{"formula": "FeBiO4", "sg": "I41/a", "xc": "PBEsol", "calculated electronic band gap [eV]": 0.00}
{"formula": "TiMnFePt", "sg": "F-43m", "case": "biaxial ε∥ = +0.75%, (001) plane", "xc": "PBEsol", "orbital magnetic moment μL of the most magnetic species [μ_B]": 0.026, "E(ε) − E(0) [meV/atom]": 0.613, "average in-plane stress (tensile positive) [GPa]": 1.167}
{"formula": "monoclinic ferrocene (C10H10Fe)", "xc": "HSE06+D3", "calculated electronic band gap [eV]": 4.80}
{"formula": "BaSnO3", "sg": "R-3m", "xc": "HSE06", "calculated electronic band gap [eV]": 4.03, "expt.": "BaSnO3 (perovskite, Pm-3m): band gap = 3.1 eV"}
{"formula": "Co4AgFe", "sg": "Pmm2", "xc": "LAK", "density of states N(E) averaged over approximately EF ± 0.2 eV [states/eV per atom]": 0.621, "spin polarisation near the Fermi level [%]": -58.77, "highest spin magnetic moment among all atomic sites [μ_B]": 3.027}
{"formula": "K4InBrCl4", "sg": "Cm", "xc": "AM05", "calculated electronic band gap [eV]": 3.28}
{"formula": "Hf2SSeTe2", "sg": "Pmm2", "xc": "r2SCAN", "volume [Å³/atom]": 29.1}
{"formula": "Ti3VSe3Te5", "sg": "P3m1", "xc": "rev-vdW-DF2", "ΔEf [eV/atom]": -0.67}
{"formula": "LiICl2", "sg": "P63/mmc", "xc": "MACE-MPA-0 (machine-learned potential)", "volume [Å³/atom]": 27.6}
{"formula": "MnRh2WO8", "sg": "Cmmm", "case": "biaxial ε∥ = -1.2%, (100) plane", "xc": "PET-OMat-S (machine-learned potential)", "E(ε) − E(0) [meV/atom]": 4.869, "average in-plane stress (tensile positive) [GPa]": -5.900}
{"formula": "Cd5Mg3S7Te", "sg": "Cm", "xc": "CAM-B3LYP", "calculated electronic band gap [eV]": 5.03}
{"formula": "LaVO4", "sg": "I41/a", "xc": "optPBE-vdW", "volume [Å³/atom]": 13.8, "expt.": "LaVO4 (P21/c): volume = 13.90 Å³/atom (293 K, diffraction)"}
{"formula": "LuCdSn2", "sg": "P4/nmm", "xc": "HISS+SOC", "density of states N(E) averaged over approximately EF ± 0.2 eV [states/eV per atom]": 0.372}
{"formula": "Nb2O5", "sg": "Pmma", "case": "biaxial ε∥ = +1%, (001) plane", "xc": "PBEsol", "volume [Å³/atom]": 12.5, "expt.": "unstrained Nb2O5 (C2/c): volume = 11.91 Å³/atom (diffraction)"}
{"formula": "La2Lu2SiGeO", "sg": "Cmmm", "xc": "r2SCAN+rVV10", "density of states N(E) averaged over approximately EF ± 0.4 eV [states/eV per atom]": 0.680, "energy relative to the ordered I4mm structure [meV/atom]": 0.229}
{"formula": "Mg2YPO6", "sg": "R3", "xc": "SevenNet-l3i5 (machine-learned potential)", "Voigt–Reuss–Hill shear modulus [GPa]": 74.99, "Young's modulus E in the Hill approximation [GPa]": 194.6, "C11 [GPa]": 283.7, "C12 [GPa]": 126.6, "C13 [GPa]": 93.98, "C33 [GPa]": 253.0}
{"formula": "Ti5Mo4Al", "sg": "P4/mmm", "xc": "r2SCAN-L", "density of states N(E) averaged over approximately EF ± 0.2 eV [states/eV per atom]": 1.394}
{"formula": "Nb2S5", "sg": "Pmma", "xc": "r2SCAN", "ρ [g/cc]": 3.636, "nearest-neighbor distance averaged over all atoms [angstrom]": 2.394, "lattice parameter along the a axis [angstrom]": 8.811, "length of lattice vector b [angstrom]": 4.734, "lattice parameter c [angstrom]": 7.579, "mean distance between the S site and its first-shell neighbors [angstrom]": 2.421}
{"formula": "Na2PdNiO4", "sg": "P2/m", "case": "parallel (FM) spin order", "xc": "LDA", "total magnetic moment per atom [Bohr magnetons per atom]": 0.23}
{"formula": "MgLaPd4In2", "sg": "R-3m", "xc": "PBEsol", "ΔEf [eV/atom]": -0.68}
{"formula": "NiAs-type ScTe", "xc": "PBEsol", "density of states N(E) averaged over approximately EF ± 0.2 eV [states/eV per atom]": 0.791, "average band velocity magnitude at EF [10⁵ m/s]": 3.137, "Voigt–Reuss–Hill shear modulus [GPa]": 36.29, "Young's modulus E in the Hill approximation [GPa]": 93.03, "C11 [GPa]": 98.80, "C12 [GPa]": 39.47}
{"formula": "NiNbGe2", "sg": "P4/nmm", "case": "treated as non-magnetic", "xc": "OFR2", "remark": "doubtful: it includes the strain energy of another functional's geometry", "total energy minus that of the run with ferromagnetic starting moments [meV per Ni atom]": 15.21}
{"formula": "Pd5PbGe", "sg": "P4/mmm", "xc": "MACE-MPA-0 (machine-learned potential)", "Voigt–Reuss–Hill shear modulus [GPa]": 41.65, "Young's modulus E in the Hill approximation [GPa]": 112.5, "C11 [GPa]": 169.4, "C12 [GPa]": 111.9, "C13 [GPa]": 99.53, "C33 [GPa]": 170.3}
{"formula": "Fr2CuCl5", "sg": "P4/mmm", "xc": "MS0", "calculated electronic band gap [eV]": 0.00}